FeO(OH) (Pnma): theory against experiment

Formation energy. Calculations give -1.426 eV/atom with r2SCAN+U. Experiment gives -559.3 kJ/mol, or -1.449 eV/atom (formation enthalpy, goethite (α), 298 K), -560.8 kJ/mol, or -1.453 eV/atom (formation enthalpy, powder, 298.15 K, acid-solution calorimetry), -559.33 kJ/mol, or -1.4493 eV/atom (formation enthalpy, goethite, 298.15 K) and -568.2 kJ/mol, or -1.472 eV/atom (formation enthalpy, goethite, 298 K).

Density. Calculations give 3.59 g/cm³ with r2SCAN+U. In the lab it is 4.37 g/cm³ (goethite, mineral specific gravity), 4.28 g/cm³ (goethite, specific gravity), 4.3 g/cm³ (goethite (α), natural mineral) and 4.26 g/cm³ (goethite, printed as specific gravity).

Volume. Calculations give 10.26 Å³/atom with r2SCAN+U. In the lab it is 8.63 Å³/atom (273 K, diffraction).